Calculated properties

With HISS, we obtain for InCuCo (No. 107) a mean atomic volume of 13.8 A^3/atom. With r²SCAN, we obtain for BiIn2Cu (No. 160) a mean atomic volume of 24.7 A^3/atom. Calculations on MoV3Ti2 (No. 166) with LDA yield a mean atomic volume of 14.5 A^3/atom. Calculations on SnAuCu (No. 139) (ε_[100] = +1.2%, uniaxial) with PBEsol yield a mean atomic volume of 17.8 A^3/atom. With CHGNet 0.3.0 (machine-learned potential), we obtain for nickeline (NiAs) (P63/mmc) (+0.75% biaxial strain in the (0001) plane) a mean atomic volume of 14.4 A^3/atom. Measurements on unstrained NiAs (P63/mmc) find a volume of 14.07 Å³/atom (diffraction). With OFR2, we obtain for Ni2PtSc3 (No. 123) a mean atomic volume of 16.1 A^3/atom. Calculations on Co4RuNb (No. 216) ((111) biaxial strain, ε = +0.75%) with MACE-MPA-0 (machine-learned potential) yield a mean atomic volume of 12.5 A^3/atom. Calculations on CoIr4Mo3 (No. 35) with MACE-MPA-0 (machine-learned potential) yield a mean atomic volume of 14.5 A^3/atom. With MEAM (force field), we obtain for V5Co (Cmmm) (-0.75% biaxial strain in the (001) plane) a mean atomic volume of 13.0 A^3/atom. With HSEsol, we obtain for MnGeF6 (No. 2) a mean atomic volume of 13.2 A^3/atom. Calculations on rock-salt InP (No. 225) with sX-LDA yield a mean atomic volume of 20.2 A^3/atom. In the lab, InP (F-43m) shows a volume of 25.41 Å³/atom (diffraction). Calculations on NbRu3 (I4/mmm) (-3.6% uniaxial strain along [001]) with r²SCAN yield a mean atomic volume of 14.5 A^3/atom.